Calculated properties

Rb2Te5 (rubidium telluride) (space group C2/m); PET-OMAD-S (machine-learned potential) (remark: without LO-TO splitting); ω_max(Γ) 137 1/cm
HfTe (hafnium telluride) (space group Pnma); PET-OMat-S (machine-learned potential) (remark: without LO-TO splitting); ω_max(Γ) 174 1/cm
BClBrI (space group P21/m), at 1 GPa; PET-OMat-S+D3(BJ) (machine-learned potential) (remark: without LO-TO splitting); ω_max(Γ) 874 1/cm
2H-VSe2 (space group P63/mmc); r2SCAN+D3(BJ) (remark: without LO-TO splitting); ω_max(Γ) 359 1/cm
MgS2 (space group Pa-3), -2% biaxial strain in the (001) plane; GGA-PBEsol (remark: without LO-TO splitting); ω_max(Γ) 497 1/cm
ZnSe (space group Pmmn); GGA-PBEsol (remark: without LO-TO splitting); ω_max(Γ) 245 1/cm; vs experiment: ZnSe (zincblende, F-43m): highest zone-centre phonon = 207 cm⁻¹ (Raman scattering)
ZnErAsO (space group R-3m); SevenNet-0 (machine-learned potential) (remark: without LO-TO splitting); ω_max(Γ) 414 1/cm
ordered Cs0.25K0.75H (space group I4/mmm), +0.8% (001) biaxial strain; r²SCAN (remark: without LO-TO splitting); ω_max(Γ) 702 1/cm